Calculated properties

When LaSc5SiSe3S2 in No. 8 is calculated with PET-OMat-S (machine-learned potential), the volume per atom is 21.1 Å³/atom.
When CdPb3S2SeTe in No. 107 is calculated with r2SCAN meta-GGA, the computed bandgap energy is 0.00 eV.
We ran r2SCAN meta-GGA on NaAlSiO4 in No. 82 (I-4 ordering, 33% unlike pairs) and found that its formation energy from the elements is -2.92 eV atom⁻¹. As measured, NaAlSiO4 (nepheline, P63) has a formation enthalpy of -497 kcal/mol (298 K).
We ran r²SCAN+D3(BJ) on RbIrS2 in P-3m1 (remark: without LO-TO splitting) and found that its top zone-centre optical mode is 351 1/cm.
When Ga3Se2S in P3m1 is calculated with HSE06+D3, the volume per atom is 24.0 Å³/atom.
When Mg2ZnSnO4 in C2/m is calculated with HSE06 hybrid DFT, the threshold energy for strong absorption (10 per micrometer) is 1.818 eV, the n(589 nm) is 2.758, the k (589 nm) is 1.383, the n(193 nm) is 2.210 and the k (193 nm) is 1.032.
We ran HSE06+D3 on C18H12N4 in No. 2 (under 2 GPa pressure) and found that its lattice parameter along the a axis is 6.280 Å, its length of lattice vector b is 7.123 Å, its lattice constant c is 7.753 Å, its mass per unit volume is 1.462 g/cc, its average nearest-neighbour interatomic distance is 1.138 Å and its minimum first-shell coordination distance d_min of H is 1.079 Å. As measured, C18H12N4 (P-1) has a = 6.389, b = 7.608, c = 8.311 Å (single crystal, 295 K, single-crystal X-ray diffraction, on the paper's own axes).
When GaAl3P2As2 in No. 38 is calculated with DFT-LDA, the computed smallest valence-to-conduction band gap at the same k-point is 1.325 eV.
When In2Ga2STe5 in Cm is calculated with HSE06 hybrid DFT, the computed bandgap energy is 0.69 eV.
When InGa4N5 in No. 8 is calculated with HSE06 hybrid DFT, the computed smallest valence-to-conduction band gap at the same k-point is 2.214 eV. As measured, InGa4N5 (alloy, P63mc) has a band gap of 2.66 eV (film, 45 nm, band-edge photoluminescence peak).
When C4H5NO3 in No. 19 (under 4 GPa pressure) is calculated with evGW0@r²SCAN, the computed smallest valence-to-conduction band gap at the same k-point is 7.474 eV.
When Ti2MnIn in No. 123 (under 2 GPa pressure) is calculated with r2SCAN meta-GGA, the volume per atom is 15.7 Å³/atom.
When TiMoIrO9 in P4mm is calculated with DFT (PBEsol), the electronic density of states near the Fermi level (within about 0.4 eV) is 0.439 states/eV per atom, the spin polarisation near the Fermi level is 15.42 % and the largest on-site spin moment is 0.256 Bohr magnetons.
When Pt3Se2 in No. 155 is calculated with r2SCAN meta-GGA, the computed bandgap energy is 0.00 eV.
When Y3GaSe2 in No. 12 is calculated with DFT (PBEsol) (remark: doubtful: it relaxed to a cell whose proportions differ from the given one's by over 8%), the formation energy from the elements is -1.47 eV atom⁻¹.
We ran r2SCAN meta-GGA on NaSbS2 in C2/m (+1.5% biaxial strain in the (001) plane) and found that its volume per atom is 23.8 Å³/atom. Experiment gives unstrained NaSbS2 (P-1) a volume of 23.95 Å³/atom (diffraction).